First-principles data

## AsRuSb [Pmn2_1, #31], biaxial ε∥ = +1%, (010) plane
PET-OMat-S (machine-learned potential) results
E_strained − E_unstrained: 2.677 meV/atom
mean biaxial stress (tension positive): 2.153 GPa

## MgO2Sn [P4/nmm, #129]
rev-vdW-DF2 results
volume per atom: 17.4 Å³/atom

## ordered Ta0.5Nb0.5C [R-3m, #166], biaxial ε∥ = -1.5%, (0001) plane
PET-MAD-S 1.6 (machine-learned potential) results
lowest ω_opt(Γ) (< 0 if imaginary): 89.13 cm^-1

## 1T-S2Sn, biaxial ε∥ = +0.8%, (0001) plane
GW (G₀W₀@LDA) results
calculated minimum direct band gap: 2.349 eV
measured: unstrained S2Sn (CdI2 type, P-3m1): smallest direct gap 2.88 eV (single crystal, forbidden direct transitions, optical absorption)

## GaInO3 [R-3], on the lattice of ScInO3
r²SCAN results
average nearest-neighbour interatomic distance: 2.059 Å
⟨d⟩ from the Ga site to its 6 NNs: 2.079 Å

## HfZr2TiO8 [Pmm2], at 6 GPa
GGA-PBEsol results
unit-cell parameter a: 3.518 Å
b-axis length: 4.955 Å
cell length c: 6.981 Å
mass per unit volume: 7.324 g/cm³
average nearest-neighbour interatomic distance: 2.114 Å
shortest O nearest-neighbour distance: 2.074 Å

## Fe3Pd4Ni2Si3 [P-3m1]
GGA-PBE results
remark: doubtful: the average over energy may be far from the value at the Fermi level itself, and can even change the other way
DOS within ~0.4 eV of EF: 0.842 states/eV per atom

## C14 TiZn2 [P6_3/mmc, #194], biaxial ε∥ = -3%, (0001) plane
PET-OMat-S (machine-learned potential) results
volume per atom: 14.6 Å³/atom
measured: unstrained TiZn2 (P63/mmc): volume 15.19 Å³/atom (diffraction)

## rock-salt CV
GGA-PBE results
volume per atom: 9.0 Å³/atom
measured: volume 9.14 Å³/atom (diffraction)

## Y2O3 [P-421c], +1.6% biaxial strain in the (110) plane
r²SCAN results
unit-cell parameter a: 7.786 Å
cell length c: 6.000 Å
mass per unit volume: 4.125 g/cm³
average nearest-neighbour interatomic distance: 2.172 Å
shortest Y nearest-neighbour distance: 2.155 Å
longest Y–neighbour distance in the first coordination sphere: 2.352 Å
measured: unstrained Y2O3 (phase not stated): density 5.061 g/cm³ (single crystal, 108 K)

## O6Pb2SnTi [P4/mmm, #123]
BLYP results
average electron effective mass: 0.30 m_e

## Ba2HfO6Zr [P4/mmm, #123], biaxial ε∥ = -1.6%, (110) plane
HSE06@PBE results
calculated VBM–CBM gap: 5.12 eV